Simulation summary

Within r2SCAN, BiCs3Cl6 (space group Fm-3m) is found to have a calculated lowest direct band-gap energy E_dir of 4.414 eV.
Within PBE, CuGaSSe (space group I212121) is found to have a V/N of 21.1 Å³/atom.
Ta10Ge3Si3 (space group Fmm2) (+2% uniaxial strain along [100]) was studied in r2SCAN, where its near-Fermi-level density of states (DOS, window half-width ≈ 0.4 eV) equals 0.352 states/eV per atom, its energy relative to the unstrained structure equals 5.810 meV atom⁻¹ and its uniaxial stress σ (positive in tension) equals 5.786 GPa.
In2Lu3N5 (space group C2/m) was studied in SevenNet-l3i5 (machine-learned potential), where its V/N equals 13.2 Å³/atom.
A sheet of BAs was studied in PBEsol, where its electron affinity χ equals 4.22 eV.
A 2D form of HgSiCSe was studied in PBEsol+SOC (remark: doubtful), where its work function equals 4.24 eV.
Pt3NiSi4 (space group Pm) was studied in LAK, where its near-Fermi-level density of states (DOS, window half-width ≈ 0.2 eV) equals 0.254 states/eV per atom.
Au2CuInSb (space group P3m1) was studied in r2SCAN, where its formation energy per atom equals -0.03 eV atom⁻¹.
paraelectric NbLiO3 (space group R-3c) was studied in MACE-MPA-0 (machine-learned potential) (remark: without LO-TO splitting), where its highest optical phonon frequency at Γ equals 854 cm⁻¹. Experiment gives NbLiO3 (R-3) a highest zone-centre phonon of 738 cm⁻¹ (powder, Raman scattering).
HfNbTi2O8 (space group Cmmm) was studied in r2SCAN, where its magnetic moment equals 0.08 Bohr magnetons per atom.
ZnCd3Se4 (space group Cm) (ε_biax = +2% in the (010) plane) was studied in PBEsol, where its calculated lowest direct band-gap energy E_dir equals 0.410 eV.
WAlCP (space group P3m1) was studied in PBEsol, where its formation energy per atom equals 0.23 eV atom⁻¹.